| Formula | Space group | System | Theory | Result | experiment |
|---|---|---|---|---|---|
| ordered In0.5Ga0.5Sb | P3m1 | biaxially strained by -1% in the (0001) plane | DFT (PBEsol) | strain normal to the (0001) plane 0.502 % | - |
| NbMo2S3Se3 | P3m1 | biaxially strained by +2.25% in the (0001) plane | PBE+rVV10L | density of states within about 0.2 eV of the Fermi level 0.303 states/eV per atom | - |
| FeCd13 | C2/m | -3% uniaxial strain along [010] | DFT (PBEsol) | volume 19.9 Å³/atom | - |
| Mg3Sb2As2P2 | Cmm2 | - | MACE-MPA-0 (machine-learned potential) | volume 27.0 Å³/atom | - |
| beta-BiI | - | - | LDA (VWN) | calculated band gap 0.46 eV | band gap 0.14 eV (ARPES on cleaved) |
| PbBrI | - | 2D sheet | PW91 | calculated band gap 2.72 eV | - |
| monoclinic Ag3VO4 | - | biaxially strained by +3% in the (001) plane | r2SCAN meta-GGA | longest distance from O to its first shell of neighbours 1.754 Å; strain normal to the (001) plane -2.969 % | - |
| LiCoGaF6 | P321 | - | r2SCAN meta-GGA | largest spin moment on one atom 2.780 μB | - |
| Ga3PAsSb | P3m1 | biaxially strained by -0.75% in the (0001) plane | DFT (PBEsol) | strain normal to the (0001) plane 0.353 % | - |
| Li2TaAsO6 | R3 | - | HSE06@PBE | calculated band gap 4.39 eV | - |
| Li2PbNAs | P4/mmm | -1% biaxial strain in the (001) plane | MACE-MPA-0 (machine-learned potential) | lowest optical phonon at the zone centre (negative if imaginary) -63.06 cm⁻¹ | - |
| Cs2TeCl3Br3 | R3m | - | HSE03 | calculated band gap 2.84 eV | - |